DFT results

1. KAgGa2S4 (I-42m): mBEEF formation enthalpy -0.76 eV/atom
2. cubic InZn<sub>2</sub>Sn (Fm-3m): PBEsol (remark: without LO-TO splitting) highest-frequency Γ mode without LO–TO splitting 100 1/cm
3. TiMo (Imma): r2SCAN+SOC electronic DOS in a window of about ±0.2 eV centered on the Fermi energy 1.171 states/eV per atom, average Fermi velocity 3.256 10⁵ m/s
4. tetragonal Rb<sub>2</sub>AuH<sub>5</sub> (I4mm), +3.6% (001) biaxial strain: r²SCAN lowest Γ-point phonon frequency excluding acoustic modes (imaginary reported as negative) 60.03 1/cm
5. Zr4Mo (I4/m), on the lattice of Ti4Mo: r²SCAN phonon-limited in-plane resistivity ρ<sub>ab</sub> at 300 K 38.96 micro-ohm cm, c-axis ρ<sub>e</sub>-ph at 300 K 29.78 micro-ohm cm, dimensionless electron–phonon coupling λ<sub>el</sub>-ph 1.189, conduction-electron mean free path at 300 K 2.278 nm
6. Cs2HgGeS4 (C2): PET-OMat-S (machine-learned potential) (remark: without LO-TO splitting) highest-frequency Γ mode without LO–TO splitting 385 1/cm
7. wurtzite-derived Zn<sub>2</sub>PN<sub>3</sub>, +1% (010) biaxial strain: HSE06 calculated E<sub>g</sub> 4.05 eV [experiment: unstrained Zn2PN3 (Cmc21): band gap = 4.2 eV (powder, N K-edge X-ray emission and absorption spectroscopy)]
8. tetragonal Y<sub>3</sub>Ru<sub>2</sub>In (P4/mmm), +2% biaxial (110) strain at constant perpendicular cell length: BEEF-vdW electronic DOS in a window of about ±0.2 eV centered on the Fermi energy 0.571 states/eV per atom, energy relative to the unstrained structure 8.823 meV/atom, average in-plane normal stress (+ tensile, − compressive) 3.147 GPa
9. Ti2Fe (Cmcm): HSE06 electronic DOS in a window of about ±0.2 eV centered on the Fermi energy 0.482 states/eV per atom
10. Rb2TeO4 (I4/mmm): PET-OMat-S (machine-learned potential) volume 17.0 Å3/atom
11. chalcopyrite AgAlSe<sub>2</sub>: r²SCAN a-axis lattice constant 5.997 Å, unit cell dimension c 10.93 Å, density ρ 4.947 g/cm3, average nearest-neighbor distance 2.462 Å, Ag–neighbour distance averaged over the 4 closest atoms 2.663 Å [experiment: a = 5.968, c = 10.77 Å (chalcopyrite, 298 K), density = 5.07 g/cm³ (chalcopyrite, X-ray)]
12. CuAgMnSbS4 (I-4): LDA net magnetization 0.50 Bohr magnetons per atom
13. InGa2Al3Sb6 (P3m1), at 2 GPa: HSE06 calculated lowest direct bandgap 0.908 eV
14. orthorhombic Na<sub>3</sub>NbS<sub>2</sub>Se<sub>2</sub> (Fmm2): r²SCAN (remark: without LO-TO splitting) highest-frequency Γ mode without LO–TO splitting 435 1/cm
15. monoclinic SiGe<sub>4</sub>C (Cm): r²SCAN formation enthalpy 0.30 eV/atom
16. monoclinic SrAgO<sub>2</sub> (C2/m), ε = +2.4% along [001], all other strain components zero: SOGGA11-X calculated E<sub>g</sub> 3.31 eV